Relaxed structures from a DFT study of Y on Mo's site in MoS2 (P63/mmc)

They can include metastable forms and reference structures, such as a clean host or a free molecule. Learned potentials proposed many of the starting structures, and made any amorphous part.

A periodic cell (Mo17S36Y, charge -1), relaxed in HSE06:
54
Lattice="9.5196 0 0 4.7598 8.2442 0 0 0 12.4361" pbc="T T T"
S 1.757 0.817 1.519
S 7.76 0.818 1.511
S 9.517 3.864 1.525
S 4.756 0.908 1.563
S 3.173 3.667 1.586
S 6.361 3.662 1.589
S 4.762 6.432 1.589
S 7.955 6.426 1.553
S 11.092 6.418 1.56
Mo 3.221 1.807 3.104
Mo 6.282 1.804 3.105
Y 9.505 1.817 3.103
Mo 4.764 4.584 3.105
Mo 11.105 4.638 3.105
Mo 7.933 4.658 3.105
Mo 6.414 7.286 3.104
Mo 9.517 7.327 3.105
Mo 12.632 7.285 3.104
S 4.756 0.907 4.647
S 3.174 3.667 4.624
S 6.361 3.661 4.621
S 4.763 6.431 4.62
S 1.756 0.816 4.687
S 7.762 0.817 4.697
S 9.518 3.861 4.685
S 7.954 6.425 4.657
S 11.093 6.417 4.65
S 3.175 1.833 7.79
S 6.347 1.833 7.79
S 9.521 1.833 7.789
S 4.761 4.581 7.789
S 7.933 4.581 7.79
S 11.108 4.581 7.789
S 6.348 7.329 7.791
S 9.522 7.33 7.789
S 12.694 7.329 7.789
Mo 1.592 0.92 9.325
Mo 4.764 0.921 9.325
Mo 7.937 0.92 9.325
Mo 3.178 3.668 9.325
Mo 6.35 3.668 9.325
Mo 9.524 3.669 9.324
Mo 4.764 6.416 9.324
Mo 7.937 6.417 9.325
Mo 11.111 6.416 9.325
S 3.175 1.833 10.86
S 6.347 1.833 10.86
S 9.521 1.833 10.86
S 4.761 4.581 10.86
S 7.934 4.582 10.858
S 11.108 4.582 10.859
S 6.347 7.329 10.859
S 9.522 7.33 10.86
S 12.694 7.329 10.86

A periodic cell (Mo17S36Y, charge -2, net moment 1 μB), relaxed in HSE06 with forces of up to 0.12 eV/Å left:
54
Lattice="9.5196 0 0 4.7598 8.2442 0 0 0 12.4361" pbc="T T T"
S 1.743 0.828 1.502
S 7.774 0.827 1.496
S 9.52 3.846 1.506
S 4.76 0.908 1.554
S 3.171 3.665 1.589
S 6.359 3.664 1.589
S 4.764 6.428 1.59
S 7.951 6.424 1.56
S 11.094 6.42 1.555
Mo 3.219 1.802 3.104
Mo 6.288 1.806 3.104
Y 9.506 1.82 3.103
Mo 4.762 4.584 3.104
Mo 7.936 4.644 3.104
Mo 11.101 4.636 3.105
Mo 6.403 7.297 3.104
Mo 9.519 7.329 3.105
Mo 12.639 7.29 3.104
S 3.171 3.665 4.62
S 6.359 3.663 4.619
S 4.764 6.428 4.62
S 7.95 6.423 4.649
S 1.743 0.827 4.705
S 7.775 0.826 4.712
S 4.76 0.906 4.655
S 9.52 3.843 4.703
S 11.096 6.419 4.654
S 3.175 1.833 7.787
S 6.348 1.833 7.787
S 9.521 1.833 7.787
S 4.761 4.582 7.785
S 7.933 4.581 7.788
S 11.108 4.581 7.787
S 6.347 7.329 7.788
S 9.521 7.33 7.788
S 12.694 7.331 7.786
Mo 1.592 0.92 9.325
Mo 4.764 0.921 9.325
Mo 7.937 0.92 9.325
Mo 3.178 3.668 9.325
Mo 6.349 3.668 9.325
Mo 9.524 3.669 9.325
Mo 4.763 6.415 9.325
Mo 7.936 6.416 9.325
Mo 11.111 6.416 9.324
S 3.174 1.833 10.864
S 6.348 1.832 10.864
S 9.521 1.833 10.863
S 4.761 4.581 10.864
S 7.933 4.581 10.861
S 11.108 4.582 10.862
S 6.347 7.329 10.862
S 9.522 7.329 10.862
S 12.694 7.33 10.862

A periodic cell (Mo17S36Y, charge -3), relaxed in HSE06:
54
Lattice="9.5196 0 0 4.7598 8.2442 0 0 0 12.4361" pbc="T T T"
S 1.739 0.836 1.486
S 7.782 0.833 1.483
S 4.763 0.907 1.547
S 9.524 3.838 1.485
S 3.169 3.664 1.589
S 6.355 3.665 1.587
S 4.763 6.424 1.59
S 7.944 6.421 1.569
S 11.098 6.424 1.552
Mo 3.228 1.805 3.105
Mo 6.284 1.811 3.104
Y 9.51 1.824 3.104
Mo 4.76 4.582 3.105
Mo 7.929 4.629 3.103
Mo 11.108 4.639 3.104
Mo 6.387 7.3 3.106
Mo 9.521 7.331 3.105
Mo 12.644 7.287 3.106
S 3.169 3.664 4.62
S 6.356 3.665 4.62
S 4.763 6.423 4.622
S 7.945 6.42 4.641
S 1.739 0.836 4.724
S 7.783 0.832 4.726
S 4.764 0.906 4.663
S 9.524 3.837 4.722
S 11.098 6.422 4.658
S 3.175 1.833 7.787
S 6.347 1.833 7.787
S 9.521 1.834 7.785
S 4.761 4.582 7.784
S 7.933 4.581 7.788
S 11.108 4.581 7.787
S 6.346 7.329 7.787
S 9.52 7.33 7.787
S 12.695 7.331 7.786
Mo 1.591 0.92 9.324
Mo 4.764 0.92 9.326
Mo 7.938 0.92 9.325
Mo 3.179 3.669 9.324
Mo 6.348 3.668 9.324
Mo 9.524 3.669 9.325
Mo 4.763 6.415 9.325
Mo 7.936 6.415 9.325
Mo 11.111 6.416 9.323
S 3.174 1.833 10.863
S 6.349 1.833 10.863
S 9.522 1.833 10.864
S 4.762 4.581 10.865
S 7.932 4.58 10.861
S 11.109 4.582 10.861
S 6.346 7.329 10.861
S 9.521 7.328 10.862
S 12.695 7.329 10.862

A periodic cell (Mo17S36Y, charge -1, net moment 2 μB), relaxed in HSE06:
54
Lattice="9.5196 0 0 4.7598 8.2442 0 0 0 12.4361" pbc="T T T"
S 1.765 0.816 1.5
S 7.779 0.828 1.505
S 4.776 0.9 1.542
S 9.523 3.864 1.499
S 7.956 6.415 1.54
S 11.088 6.435 1.546
S 3.147 3.651 1.597
S 6.345 3.669 1.585
S 4.76 6.431 1.594
Mo 3.254 1.772 3.105
Mo 6.288 1.814 3.105
Y 9.521 1.835 3.106
Mo 4.748 4.581 3.105
Mo 7.906 4.647 3.105
Mo 11.085 4.676 3.105
Mo 6.426 7.268 3.105
Mo 9.517 7.329 3.105
Mo 12.625 7.295 3.105
S 3.147 3.651 4.613
S 6.345 3.668 4.625
S 4.761 6.43 4.616
S 1.766 0.815 4.71
S 7.78 0.827 4.705
S 4.777 0.899 4.668
S 9.523 3.863 4.712
S 7.956 6.414 4.67
S 11.089 6.434 4.664
S 3.175 1.833 7.79
S 6.347 1.833 7.79
S 9.521 1.833 7.788
S 4.76 4.581 7.788
S 7.932 4.58 7.79
S 11.108 4.581 7.79
S 6.346 7.328 7.791
S 9.52 7.33 7.79
S 12.694 7.329 7.789
Mo 1.591 0.92 9.324
Mo 4.764 0.921 9.325
Mo 7.938 0.92 9.324
Mo 3.178 3.668 9.324
Mo 6.349 3.668 9.324
Mo 9.524 3.668 9.324
Mo 4.763 6.415 9.324
Mo 7.936 6.416 9.324
Mo 11.111 6.416 9.324
S 3.175 1.833 10.859
S 6.348 1.833 10.859
S 9.521 1.833 10.86
S 4.76 4.581 10.86
S 7.933 4.58 10.857
S 11.108 4.582 10.858
S 6.346 7.328 10.858
S 9.521 7.328 10.858
S 12.694 7.329 10.858

A periodic cell (Mo17S36Y, charge +1, net moment 2 μB), relaxed in DD-RSH-CAM:
54
Lattice="9.5196 0 0 4.7598 8.2442 0 0 0 12.4361" pbc="T T T"
S 1.768 0.808 1.51
S 7.767 0.819 1.509
S 4.767 0.898 1.546
S 9.519 3.88 1.516
S 7.959 6.425 1.539
S 11.089 6.428 1.545
S 3.157 3.654 1.594
S 6.361 3.657 1.594
S 4.761 6.428 1.589
Mo 3.244 1.777 3.104
Mo 6.273 1.79 3.112
Y 9.515 1.827 3.106
Mo 4.76 4.58 3.106
Mo 7.923 4.677 3.109
Mo 11.093 4.671 3.106
Mo 6.422 7.27 3.102
Mo 9.519 7.33 3.106
Mo 12.621 7.284 3.099
S 3.155 3.658 4.616
S 6.36 3.66 4.621
S 4.76 6.43 4.618
S 1.77 0.81 4.697
S 7.765 0.822 4.702
S 4.763 0.898 4.666
S 9.516 3.88 4.698
S 7.954 6.433 4.672
S 11.092 6.432 4.665
S 3.176 1.83 7.794
S 6.346 1.83 7.794
S 9.521 1.831 7.792
S 4.761 4.579 7.794
S 7.934 4.58 7.793
S 11.107 4.579 7.792
S 6.347 7.327 7.795
S 9.52 7.329 7.794
S 12.694 7.328 7.793
Mo 1.592 0.921 9.325
Mo 4.765 0.921 9.326
Mo 7.938 0.921 9.324
Mo 3.178 3.669 9.323
Mo 6.352 3.669 9.323
Mo 9.525 3.67 9.322
Mo 4.765 6.418 9.324
Mo 7.938 6.417 9.324
Mo 11.112 6.417 9.322
S 3.172 1.833 10.855
S 6.348 1.834 10.855
S 9.519 1.834 10.855
S 4.759 4.582 10.854
S 7.933 4.582 10.852
S 11.106 4.584 10.853
S 6.346 7.33 10.854
S 9.52 7.329 10.854
S 12.691 7.33 10.853

A periodic cell (Mo17S36Y, net moment 1 μB), relaxed in DD-RSH-CAM with forces of up to 0.20 eV/Å left:
54
Lattice="9.5196 0 0 4.7598 8.2442 0 0 0 12.4361" pbc="T T T"
S 1.776 0.804 1.514
S 7.782 0.822 1.508
S 9.529 3.853 1.522
S 7.979 6.415 1.538
S 11.098 6.424 1.545
S 4.778 0.907 1.554
S 3.173 3.658 1.589
S 6.359 3.667 1.586
S 4.774 6.443 1.592
Mo 3.255 1.797 3.106
Mo 6.294 1.808 3.105
Y 9.527 1.804 3.12
Mo 4.758 4.587 3.104
Mo 7.935 4.648 3.106
Mo 11.096 4.661 3.105
Mo 6.454 7.263 3.103
Mo 9.529 7.325 3.104
Mo 12.624 7.291 3.104
S 3.174 3.658 4.62
S 6.358 3.667 4.624
S 4.775 6.443 4.615
S 1.786 0.799 4.704
S 7.771 0.815 4.711
S 4.778 0.904 4.655
S 9.529 3.863 4.699
S 7.979 6.416 4.671
S 11.098 6.425 4.662
S 3.176 1.833 7.791
S 6.346 1.833 7.791
S 9.521 1.833 7.79
S 4.76 4.581 7.79
S 7.933 4.581 7.791
S 11.108 4.581 7.79
S 6.348 7.329 7.793
S 9.521 7.331 7.791
S 12.694 7.329 7.79
Mo 1.591 0.921 9.325
Mo 4.764 0.922 9.325
Mo 7.937 0.921 9.324
Mo 3.178 3.67 9.324
Mo 6.35 3.669 9.324
Mo 9.524 3.669 9.323
Mo 4.764 6.417 9.324
Mo 7.938 6.417 9.324
Mo 11.111 6.417 9.323
S 3.174 1.834 10.858
S 6.347 1.834 10.858
S 9.52 1.834 10.858
S 4.76 4.582 10.858
S 7.934 4.582 10.856
S 11.106 4.583 10.857
S 6.347 7.33 10.857
S 9.521 7.33 10.857
S 12.692 7.33 10.857

A periodic cell (Mo17S36Y, charge -1), relaxed in DD-RSH-CAM with forces of up to 0.12 eV/Å left:
54
Lattice="9.5196 0 0 4.7598 8.2442 0 0 0 12.4361" pbc="T T T"
S 1.75 0.821 1.517
S 7.766 0.822 1.508
S 9.518 3.856 1.523
S 4.758 0.91 1.564
S 3.172 3.667 1.588
S 6.361 3.664 1.589
S 4.763 6.432 1.59
S 7.954 6.425 1.557
S 11.093 6.419 1.561
Mo 3.215 1.804 3.104
Mo 6.29 1.805 3.104
Y 9.504 1.817 3.101
Mo 4.762 4.584 3.104
Mo 11.1 4.634 3.105
Mo 7.936 4.651 3.105
Mo 6.41 7.294 3.103
Mo 9.517 7.327 3.105
Mo 12.636 7.291 3.104
S 4.758 0.909 4.646
S 3.173 3.666 4.621
S 6.361 3.663 4.619
S 4.764 6.431 4.618
S 11.095 6.417 4.648
S 1.749 0.82 4.688
S 7.77 0.821 4.698
S 9.518 3.852 4.686
S 7.953 6.425 4.652
S 3.175 1.832 7.789
S 6.347 1.832 7.789
S 9.521 1.833 7.79
S 4.761 4.58 7.79
S 7.934 4.58 7.79
S 11.107 4.581 7.788
S 6.348 7.329 7.791
S 9.522 7.33 7.79
S 12.693 7.329 7.789
Mo 1.592 0.92 9.326
Mo 4.764 0.921 9.325
Mo 7.937 0.92 9.325
Mo 3.178 3.668 9.325
Mo 6.351 3.668 9.325
Mo 9.524 3.669 9.324
Mo 4.764 6.417 9.325
Mo 7.937 6.416 9.325
Mo 11.111 6.416 9.325
S 3.174 1.833 10.862
S 6.347 1.832 10.861
S 9.52 1.834 10.86
S 4.76 4.581 10.861
S 7.934 4.582 10.859
S 11.107 4.582 10.861
S 6.347 7.33 10.861
S 9.522 7.33 10.861
S 12.693 7.33 10.861

A periodic cell (Mo17S36Y, charge -2, net moment 1 μB), relaxed in DD-RSH-CAM:
54
Lattice="9.5196 0 0 4.7598 8.2442 0 0 0 12.4361" pbc="T T T"
S 1.743 0.828 1.503
S 7.774 0.827 1.497
S 9.52 3.846 1.506
S 4.76 0.908 1.554
S 3.171 3.665 1.589
S 6.359 3.664 1.589
S 4.764 6.429 1.59
S 7.951 6.424 1.561
S 11.095 6.421 1.555
Mo 3.219 1.802 3.104
Mo 6.288 1.806 3.104
Y 9.506 1.82 3.103
Mo 4.762 4.584 3.104
Mo 7.935 4.644 3.104
Mo 11.101 4.636 3.105
Mo 6.402 7.297 3.104
Mo 9.519 7.329 3.105
Mo 12.639 7.29 3.104
S 3.171 3.665 4.619
S 6.359 3.663 4.619
S 4.764 6.428 4.619
S 7.95 6.423 4.648
S 1.743 0.828 4.704
S 7.776 0.826 4.711
S 4.76 0.907 4.655
S 9.52 3.843 4.703
S 11.096 6.42 4.654
S 3.175 1.833 7.788
S 6.347 1.833 7.787
S 9.521 1.833 7.787
S 4.761 4.582 7.786
S 7.933 4.581 7.788
S 11.107 4.581 7.787
S 6.347 7.329 7.788
S 9.521 7.33 7.788
S 12.694 7.33 7.787
Mo 1.592 0.92 9.325
Mo 4.764 0.921 9.325
Mo 7.937 0.92 9.325
Mo 3.178 3.668 9.325
Mo 6.349 3.668 9.325
Mo 9.524 3.669 9.325
Mo 4.763 6.415 9.325
Mo 7.936 6.416 9.325
Mo 11.111 6.416 9.324
S 3.174 1.833 10.863
S 6.348 1.832 10.863
S 9.521 1.833 10.862
S 4.761 4.581 10.864
S 7.933 4.58 10.861
S 11.108 4.582 10.862
S 6.347 7.329 10.862
S 9.521 7.329 10.862
S 12.694 7.33 10.862

A periodic cell (Mo17S36Y, charge -3), relaxed in DD-RSH-CAM with forces of up to 0.12 eV/Å left:
54
Lattice="9.5196 0 0 4.7598 8.2442 0 0 0 12.4361" pbc="T T T"
S 1.737 0.837 1.489
S 7.783 0.833 1.484
S 4.763 0.907 1.544
S 9.524 3.836 1.489
S 11.096 6.425 1.549
S 3.168 3.663 1.591
S 6.356 3.664 1.588
S 4.764 6.427 1.592
S 7.947 6.423 1.566
Mo 3.226 1.798 3.105
Mo 6.285 1.806 3.103
Y 9.509 1.822 3.103
Mo 4.761 4.583 3.104
Mo 7.934 4.634 3.103
Mo 11.1 4.641 3.103
Mo 6.394 7.301 3.106
Mo 9.522 7.332 3.105
Mo 12.64 7.29 3.106
S 3.168 3.664 4.617
S 6.358 3.664 4.617
S 4.763 6.425 4.621
S 7.947 6.421 4.643
S 1.737 0.836 4.721
S 7.784 0.832 4.725
S 4.764 0.906 4.665
S 9.523 3.834 4.717
S 11.097 6.423 4.661
S 3.176 1.833 7.786
S 6.347 1.833 7.786
S 9.521 1.835 7.785
S 4.761 4.583 7.781
S 7.933 4.58 7.787
S 11.108 4.581 7.785
S 6.345 7.328 7.787
S 9.52 7.33 7.786
S 12.695 7.332 7.784
Mo 1.591 0.92 9.324
Mo 4.765 0.921 9.326
Mo 7.938 0.921 9.325
Mo 3.18 3.669 9.325
Mo 6.348 3.667 9.324
Mo 9.524 3.669 9.326
Mo 4.762 6.414 9.326
Mo 7.936 6.416 9.325
Mo 11.112 6.417 9.323
S 3.174 1.833 10.866
S 6.35 1.831 10.867
S 9.522 1.833 10.865
S 4.763 4.58 10.869
S 7.931 4.579 10.862
S 11.109 4.582 10.863
S 6.345 7.329 10.863
S 9.521 7.328 10.864
S 12.694 7.33 10.864

A periodic cell (Mo17S36Y, charge -1, net moment 2 μB), relaxed in DD-RSH-CAM:
54
Lattice="9.5196 0 0 4.7598 8.2442 0 0 0 12.4361" pbc="T T T"
S 1.765 0.815 1.498
S 7.779 0.829 1.503
S 4.775 0.901 1.543
S 9.523 3.865 1.498
S 7.955 6.416 1.541
S 11.089 6.436 1.547
S 3.147 3.651 1.598
S 6.346 3.668 1.586
S 4.761 6.43 1.594
Mo 3.252 1.771 3.105
Mo 6.289 1.812 3.105
Y 9.522 1.833 3.106
Mo 4.747 4.58 3.105
Mo 7.908 4.648 3.105
Mo 11.084 4.675 3.105
Mo 6.424 7.269 3.105
Mo 9.516 7.329 3.105
Mo 12.628 7.296 3.105
S 3.147 3.651 4.612
S 6.347 3.668 4.624
S 4.761 6.429 4.617
S 1.766 0.814 4.712
S 7.779 0.827 4.707
S 4.776 0.899 4.667
S 9.523 3.865 4.713
S 7.955 6.415 4.67
S 11.09 6.435 4.663
S 3.175 1.833 7.79
S 6.347 1.833 7.79
S 9.521 1.833 7.788
S 4.759 4.581 7.788
S 7.932 4.58 7.79
S 11.108 4.581 7.79
S 6.346 7.328 7.791
S 9.52 7.33 7.791
S 12.694 7.329 7.789
Mo 1.591 0.92 9.324
Mo 4.764 0.921 9.325
Mo 7.938 0.921 9.324
Mo 3.178 3.668 9.324
Mo 6.349 3.668 9.324
Mo 9.524 3.668 9.324
Mo 4.763 6.415 9.324
Mo 7.936 6.416 9.324
Mo 11.111 6.416 9.324
S 3.174 1.833 10.858
S 6.348 1.833 10.859
S 9.521 1.833 10.86
S 4.76 4.581 10.86
S 7.933 4.58 10.857
S 11.108 4.581 10.858
S 6.346 7.328 10.858
S 9.521 7.328 10.857
S 12.694 7.329 10.858
